With GGA-PBEsol, we obtain for zinc-blende cadmium telluride a V/N of 33.9 Å3/atom. When it is measured, the volume is 34.01 Å³/atom (diffraction).
Calculations on GeSi3O8 in Cmmm, orthorhombic with rigid-ion Morse (force field) yield a V/N of 8.6 Å3/atom.
With GGA-PBE, we obtain for the Fe-Co-Ni compound Fe2CoNi in I4/mmm, tetragonal a V/N of 11.4 Å3/atom.
Calculations on the Ni-Fe compound NiFe in P4/mmm, tetragonal with MACE-MPA-0 (machine-learned potential) yield a V/N of 11.5 Å3/atom.
With GGA-PBEsol, we obtain for B2 MgSc in Pm-3m a V/N of 22.6 Å3/atom.
With LDA, we obtain for lithium disulfide (LiS) in P6_3/mmc, hexagonal a V/N of 15.3 Å3/atom.
Calculations on Sn2SeS3 in P-3m1 with PBE+D3(BJ) yield a V/N of 23.4 Å3/atom.
Calculations on WOS in Cmmm, orthorhombic with PET-MAD-S 1.6 (machine-learned potential) yield a V/N of 14.4 Å3/atom.
With GGA-PBE, we obtain for Al4P3As in Cm a V/N of 21.5 Å3/atom.
Calculations on Cd2TeSe in R3m, rhombohedral with GGA-PBEsol yield a V/N of 31.2 Å3/atom.
Calculations on the Fe-Co-Ni compound FeCoNi in I4mm, tetragonal with EAM (force field) yield a V/N of 11.2 Å3/atom.
Calculations on the titanium indium oxide TiInO3 in R3c, rhombohedral with GGA-PBE yield a V/N of 11.8 Å3/atom.
With PET-OMat-S (machine-learned potential), we obtain for beryllium (Be) in Cmcm, orthorhombic a V/N of 7.8 Å3/atom. Measurements on Be (P63/mmc) find a volume of 8.11 Å³/atom (diffraction).
Calculations on SnSi2Ge3 in Pmn2_1, orthorhombic with GGA-PBE yield a V/N of 24.4 Å3/atom.
With GGA-PBEsol, we obtain for tantalum phosphide (TaP) in I4_1md, tetragonal a V/N of 15.5 Å3/atom.
Calculations on Hf4ZrC2N3 in Imm2, orthorhombic with GGA-PBE yield a V/N of 12.2 Å3/atom.
With SevenNet-0 (machine-learned potential), we obtain for MgCdZnO3 in P3m1 a V/N of 11.1 Å3/atom.
With MACE-MPA-0 (machine-learned potential), we obtain for pyrite-type osmium disulfide a V/N of 15.1 Å3/atom. When it is measured, the volume is 14.79 Å³/atom (diffraction).
With PBE+D3(BJ), we obtain for 1T-hafnium diselenide a V/N of 24.2 Å3/atom.
With GGA-PBE, we obtain for GeSiO4 in P2_1, monoclinic a V/N of 16.1 Å3/atom.
Calculations on scheelite-type hafnium germanate with MACE-MPA-0 (machine-learned potential) yield a V/N of 10.6 Å3/atom. As measured, it has a volume of 10.34 Å³/atom (diffraction).
With GGA-PBE, we obtain for rock-salt ZrN in Fm-3m a V/N of 12.3 Å3/atom. Experimentally, ZrN (Fm-3m) has a volume of 11.99 Å³/atom (diffraction).
Calculations on ilmenite-type LiNbO3 in R-3 with GGA-PBEsol yield a V/N of 11.0 Å3/atom. In the lab, it shows a volume of 11.26 Å³/atom (diffraction).
With PET-OMAD-S (machine-learned potential), we obtain for the Mo-Pt compound MoPt2 in Immm, orthorhombic a V/N of 14.9 Å3/atom. As measured, it has a volume of 14.77 Å³/atom (diffraction).